ordered ZnS0.5Se0.5 (P3m1); PBE0; computed lowest direct bandgap 3.333 eV
HfSnS2Se2 (P-3m1), -1% biaxial strain in the (0001) plane; PBE0; computed lowest direct bandgap 2.329 eV
Al2CO (P-4m2), +4.5% (001) biaxial strain, out-of-plane dimension fixed; LMBJ; computed lowest direct bandgap 2.625 eV
Sc2PbTiO6 (R3), +2.4% biaxial strain in the (0001) plane; LDA+U; computed lowest direct bandgap 2.717 eV
Pb2Sn2Se2TeS (Cm), +1.6% uniaxial deformation along [010]; LMBJ; computed lowest direct bandgap 0.662 eV
CsKSe (F-43m), in the CsKS lattice; HSE06; computed lowest direct bandgap 3.482 eV
LiLuNiSn (F-43m); SG4; computed lowest direct bandgap 0.933 eV
MgCd2S3 (P3m1), -3% (0001) biaxial strain, out-of-plane dimension fixed; r2SCAN; computed lowest direct bandgap 2.022 eV
CsRbGe2F6 (Pm), on the lattice of CsKGe2F6; PBE0-1/3+SOC; computed lowest direct bandgap 6.190 eV
InGaZnO4 (R3m), pressurized to 16 GPa; HSE06; computed lowest direct bandgap 3.333 eV; vs experiment: InGaZnO4 (R-3m) at ambient pressure: band gap 3.27 eV (powder, optical gap)
CaF2 (Fm-3m), applied [110]–[001] shear of +1.12%; vdW-DF3-opt1; computed lowest direct bandgap 7.474 eV; vs experiment: unstrained CaF2 (fluorite, Fm-3m): smallest direct gap 11.7 eV (single crystal, Γ15-Γ1 interband transition, above exciton peak, reflection spectra)
InAl3P2Sb2 (Cm), +2.25% shear strain between [010] and [001]; HSE06; computed lowest direct bandgap 1.296 eV; strain energy E_s 1.458 meV atom⁻¹; shear stress σ_s 0.803 GPa
CsKZrF6 (P312); HSEsol; computed lowest direct bandgap 8.906 eV
Sc2InAlN4 (R-3m); HSE06; computed lowest direct bandgap 3.426 eV
BaCaW2O8 (I-4m2); DSH; computed lowest direct bandgap 8.313 eV
SrSnTe2 (Cm); vdW-DF; computed lowest direct bandgap 1.014 eV
GeSbO2I (I4mm); GW (G₀W₀@PBEsol); computed lowest direct bandgap 2.781 eV
Ba3TiSe5 (I4/mcm), on the lattice of Ba3SiSe5; HSE06; computed lowest direct bandgap 1.779 eV
MgIn2Se4 (I-42m), biaxial ε_∥ = +0.8%, (110) plane; WC; computed lowest direct bandgap 0.862 eV
SiGe (R-3m); r2SCAN; computed lowest direct bandgap 0.804 eV
BaMgPH (P63mc); DD-RSH-CAM; computed lowest direct bandgap 2.761 eV
Al5C3N (P63mc), -1% uniaxial strain along [11-20]; rev-vdW-DF2; computed lowest direct bandgap 1.640 eV
GeS2 (Pna21); DD-RSH-CAM; computed lowest direct bandgap 4.146 eV
Ge5HfN8 (R-3m); B3PW91; computed lowest direct bandgap 2.598 eV